Q: What does PBEsol give for CoAuO₂ [R3̄m]?
A: The formation energy per atom is -0.81 eV/atom.

Task: estimate the PBEsol result for ordered Ga₀.₅Al₀.₅As [P3m1] (P3m1 ordered phase, 33% dissimilar pairs).
Answer: relative energy taking the P3m1 atomic ordering with 17% unlike-species pairs as zero 1.009 meV/atom

Task: estimate the PET-OMAD-S (machine-learned potential) result for ordered Sn₁.₅Ge₁.₅N₄ [R3̄m].
Answer: formation energy per atom 0.03 eV/atom

Task: estimate the MACE-MPA-0 (machine-learned potential) result for NiPt₃GeSi₃ [Pm].
Answer: bulk modulus K 171 GPa

Task: estimate the PBEsol result for HfW₅CN₅ [P3m1].
Answer: density of states within about 0.4 eV of the Fermi energy 0.456 states/eV per atom

Q: What does LDA give for Ga₄Hg₁₁P₄Cl₁₆ [C2/m] (uniaxially strained by +2% along [001])?
A: The longest Ga bond length in the first coordination shell is 2.188 Å and the mean transverse strain ε_trans is -0.904 %.

Task: estimate the PBEsol result for MoTaCSi [R3m] (+1.6% biaxial strain in (0001), no Poisson relaxation).
Answer: density of states within about 0.2 eV of the Fermi energy 0.796 states/eV per atom, average Fermi velocity 3.757 10⁵ m/s, ΔE vs. the undeformed cell 9.216 meV/atom and mean in-plane stress σ∥ (positive = tensile) 6.725 GPa

Q: What does r2SCAN+rVV10 give for CuGe₂SnO₅ [P3m1]?
A: The total magnetic moment per atom is 0.03 μ_B/atom.

Task: estimate the LDA result for Ga₇Sb₄As₃ [R3m].
Answer: formation energy per atom -0.18 eV/atom

Task: estimate the PBE result for PbSb₂O₆ (lead metaantimonate) [P3̄1m].
Answer: static dielectric constant 17.5

Q: What does PBEsol give for AgCuO [Cmme] (remark: doubtful)?
A: The formation energy per atom is -0.27 eV/atom.

Q: What does LDA give for a two-dimensional structure of ordered Hf₀.₅Ti₀.₅Se₂ (uniaxial strain of +2% parallel to the shortest primitive vector)?
A: The workfunction is 5.56 eV.

Q: What does optB88-vdW give for TiAu₄S₄ [I4̄2m]?
A: The calculated E_gap is 0.00 eV.

Q: What does PBEsol give for a two-dimensional structure of GeTe (germanium telluride)?
A: The lowest optical phonon frequency at Γ (imaginary shown as negative) is 59.03 cm^-1.

Q: What does WC give for NaLiO [P4/nmm] (biaxially strained by -2.4% in the (001) plane)?
A: The ΔE vs. the undeformed cell is 4.651 meV/atom and the mean in-plane stress σ∥ (positive = tensile) is -3.080 GPa.

Q: What does PBEsol give for Zn₂NdSi₂ [I4/mmm] (external pressure of 4 GPa)?
A: The cell volume per atom is 16.6 A^3/atom.

Q: What does SevenNet-l3i5 (machine-learned potential) give for Cd₃SeTe₂ [P6₃mc] (remark: without LO-TO splitting)?
A: The highest optical phonon frequency at Γ is 168 cm^-1.

Q: What does r2SCAN+D4 give for a two-dimensional structure of ordered InTe₀.₂₅Se₀.₂₅S₀.₅ (remark: without LO-TO splitting)?
A: The highest optical phonon frequency at Γ is 292 cm^-1.

Q: What does PBEsol give for LaScO3 [P3m1]?
A: The harmonic average of the effective mass of holes over crystal directions is 1.871 m0.

Q: What does vdW-DF2 give for ReMo₃S₈ [Imm2] (biaxially strained by +2% in the (010) plane)?
A: The density of states within about 0.4 eV of the Fermi energy is 0.346 states/eV per atom.

As measured, TiSe (Pnma) has a = 6.462, b = 3.494, c = 6.222 Å (diffraction, on the paper's own axes).
Q: What does PBEsol give for TiSe (titanium monoselenide) [Pnma]?
A: The a-axis length is 6.400 Å, the lattice parameter b is 3.412 Å, the lattice parameter c is 6.178 Å, the mass per unit volume is 6.244 g/cc and the average nearest-neighbor distance is 2.513 Å.

Q: What does HSE06@PBE give for PbZrO₃ (lead zirconate) [P4mm]?
A: The calculated E_gap is 3.18 eV.

Q: What does PBEsol give for InAg [Pm] (biaxially strained by -1.6% in the (001) plane) (remark: doubtful: the cells may differ in a second way, such as a distortion that only some of them made, so their differences needn't come from the stated change)?
A: The density of states within about 0.2 eV of the Fermi energy is 0.296 states/eV per atom, the ΔE vs. the undeformed cell is -0.204 meV/atom and the mean in-plane stress σ∥ (positive = tensile) is -0.212 GPa.

Task: estimate the PBE result for ordered In₀.₅Ga₀.₅As₀.₅Sb₀.₅ [Pmm2] (uniaxially strained by -1.2% along [100]).
Answer: longest Sb bond length in the first coordination shell 2.813 Å and mean transverse strain ε_trans 0.281 %

Task: estimate the PET-OMat-S (machine-learned potential) result for Ni₉Mo₂Ti [R3m] (uniaxially strained by -1% along [0001]).
Answer: cell volume per atom 11.8 A^3/atom

Q: What does MACE-MPA-0 (machine-learned potential) give for BiAgCd₂O₄ [Pmc2₁]?
A: The formation energy per atom is -0.92 eV/atom.

Task: estimate the PBE result for InCu₄ [P6̄m2] (remark: doubtful: it includes the strain energy of another functional's geometry).
Answer: formation energy per atom 0.24 eV/atom

Task: estimate the PBEsol result for SrH₂ (strontium hydride) [Fm3̄m].
Answer: lowest optical phonon frequency at Γ (imaginary shown as negative) 627.9 cm^-1 and mean high-frequency relative permittivity 3.812

Measurements on Se (P3121) find a volume of 27.26 Å³/atom (diffraction).
Q: What does PBE+D3(BJ) give for Se [P3121]?
A: The cell volume per atom is 24.4 A^3/atom.

Q: What does PBEsol give for FeMnBi₂O₆ [R3]?
A: The a-axis length is 5.492 Å, the lattice parameter c is 13.41 Å, the mass per unit volume is 8.882 g/cc and the average nearest-neighbor distance is 2.021 Å.

Q: What does MACE-MPA-0 (machine-learned potential) give for MnP-type nickel monosilicide [Pnma] (biaxially strained by +1.2% in the (001) plane)?
A: The ΔE vs. the undeformed cell is 2.641 meV/atom and the mean in-plane stress σ∥ (positive = tensile) is 2.856 GPa.

Task: estimate the PBE result for Zn₂Ru₃FeSi₂ [I4mm].
Answer: mass per unit volume 8.742 g/cc, average nearest-neighbor distance 2.509 Å, a-axis length 4.139 Å, lattice parameter c 12.11 Å and average Si-site bond length (8 nearest neighbors) 2.478 Å